Simulation summary

At the r²SCAN level, Mo₃As in P4/nmm, no. 129 shows a calculated electronic band gap of 0.0 eV. At the r2SCAN+rVV10 level, Dy₃CdO₂(BH₄)₂Br₄F in P3, no. 143 shows a volume per atom of 14 Å^3/atom. According to r²SCAN, B9C2N9 in Cm has a volume per atom of 9 Å^3/atom. At the HSE level, CsAsS in R-3 shows a calculated electronic band gap of 1.9 eV. According to r²SCAN, the Zr₄Ru₇As₆ (211) surface in Im-3m, no. 229 has an E_surf of 1.7 J/m2. According to r2SCAN+rVV10, Hg₂CdBe₃Te₆ in C2, no. 5 has an E_f of -0.4 eV/atom. At the r2SCAN0 level, PtSi23O48 in Cmmm shows a total magnetic moment per atom of 0.0 μB per atom. At the r²SCAN level, Mg2Si in Fm-3m shows a shear modulus of 51 GPa and an E-modulus of 119 GPa. As measured, Mg2Si (Fm-3m) has a shear modulus of 47.6 GPa (single crystal, isotropic average of measured single-crystal elastic constants) and a Young's modulus of 120 GPa (antifluorite). At the r²SCAN level, a neutral missing In atom (v_In) in In₁₂Ga₄BiP₁₅ in I-43m, no. 217 shows a M_tot(with vacancy) − M_tot(pristine) of 1.87 μ_B. According to band alignment in G0W0 (on r2SCAN's bands), the Bi₂MgO₄ (0001) surface in R-3m, no. 166 has a G0W0 ionization potential of 7.55 eV and a depth of the G0W0 conduction band minimum below the vacuum level at the most stable surface of 5.21 eV. At the r2SCAN+U level, MgV₂Si₄O₁₀(OH)F in P-1, no. 2 shows a largest local moment of 2.22 μ_B, a spontaneous magnetization of 0.00 T and an energy gain of the FM state over the most stable alternative spin configuration of -113 meV per magnetic atom. At the HSE level, ordered Mg₀.₂₅Cd₀.₅Zn₀.₂₅S in I-4, no. 82 shows a calculated electronic band gap of 2.9 eV. At the r²SCAN level, Na2Mg5Al18O32F2 in C2/m shows a K_0 of 174 GPa. According to r²SCAN, the (110) surface of VRu3Ir2 in Cmcm has a work function φ of 4.8 eV. At the r²SCAN level, Rb₂Ti(IO₃)₆ in R-3, no. 148 shows a high-frequency dielectric constant ε_∞ (r2SCAN) of 4.08. According to HSE, CaScAl₃O₇ in P2₁, no. 4 has a smallest HSE06 direct gap between the first and second conduction bands near the band edge (up to 5 eV) of 0.68 eV. According to r²SCAN, Zr₃N₂Se₂ in R-3m, no. 166 has an E_f of -1.6 eV/atom. According to r²SCAN, Hf2Zr2C2O2N in R-3m has a total magnetic moment per atom of 0.0 μB per atom. According to r²SCAN, Ba5Ag2(TeO6)(PO4)2 in R-3m has a total magnetic moment per atom of 0.0 μB per atom. At the r²SCAN level, Cr₃Ru₂Ge₂ in P4/mmm, no. 123 shows a crystal density of 8.31 g/cm^3, a decomposition energy (negative if stable) of 171 meV atom⁻¹, a crystal binding energy relative to isolated atoms of 4.43 eV/atom and a density of states at the Fermi energy of 0.49 per eV per atom. At the r²SCAN level, the (11-20) surface of LaNi2Ru3 in P6/mmm shows an E_surf of 1.9 J/m2. At the r²SCAN level, Ba₄Lu₆O₁₃ in Iba2, no. 45 shows an E_f of -3.4 eV/atom. According to r2SCAN+rVV10, YThN₂ in R-3m, no. 166 has a shear modulus of 104 GPa and an E-modulus of 259 GPa. At the PBE0 level, ordered In₀.₅Al₀.₅PO₄ in C2/m, no. 12 shows a total magnetic moment per atom of 0.0 μB per atom. According to r²SCAN, the D024 HfPd₃ (0001) surface in P6₃/mmc, no. 194 has an E_surf of 1.8 J/m2. According to r2SCAN+U, TiO2 in C2/m has a crystal density of 3.76 g/cm^3 and a decomposition energy (negative if stable) of 21 meV atom⁻¹. Experimentally, TiO2 (phase not stated) has a density of 4.26 g/cm³ (theoretical density). At the r2SCAN+rVV10 level, Be₄Sb₅I in I-4, no. 82 shows a total magnetic moment per atom of 0.0 μB per atom. According to r2SCANh, hexagonal HoGaO₃ in P6₃cm, no. 185 (remark: 4f moments left out) has a total magnetic moment per atom of 0.0 μB per atom. At the RPA, on RPBE's structures level, the (112) surface of Pt2CuGa in I4/mmm (sites: 1) shows an E_ads(H) from the RPA of -0.53 eV. At the HSE level, MgZnGaS3Cl in P21/c shows an E_f of -1.2 eV/atom. At the r²SCAN level, K₂B₄N₅H in P2₁/c, no. 14 shows an E_f of -1.0 eV/atom. At the HSE level, VSbI₂ in P-3m1, no. 164 shows a calculated E_g^dir of 1.90 eV.